[GGA-PBEsol] Co2B (I4/mcm): formation energy per atom = -0.31 eV/atom
[r²SCAN] Sr3HfTi2O9 (strontium hafnium titanium oxide) (#123), P = 5 GPa: electron effective mass = 0.65 m_0
[GGA-PBEsol] Tl2FBr (#38), P = 8 GPa: calculated electronic band gap = 1.35 eV
[rSCAN] B2 ZrRu, P = 12 GPa: electronic density of states near the Fermi level (within about 0.2 eV) = 0.261 states/eV per atom, Fermi velocity averaged over the Fermi surface = 7.229 10⁵ m/s, polarization-averaged intraband plasma energy = 5.276 eV, direction-averaged resistivity scaling figure of merit (ρ0λ) = 14.96 10⁻¹⁶ Ω m²
[r²SCAN] hessite (silver telluride): volume = 23.0 Å³/atom [lab value: volume = 22.58 Å³/atom (295 K, diffraction)]
[SevenNet-l3i5 (machine-learned potential)] Fe3Ni3AlSb (iron nickel aluminum antimonide) (#38): bulk modulus B = 159 GPa
[PET-OMat-S (machine-learned potential)] TaNbN2 (tantalum niobium nitride) (#5), uniaxial strain ε = -2.4% along [100]: volume = 10.9 Å³/atom
[revTPSS] CdSeMoO6, 2D sheet, +0.5% in-plane biaxial strain: electron affinity = 4.99 eV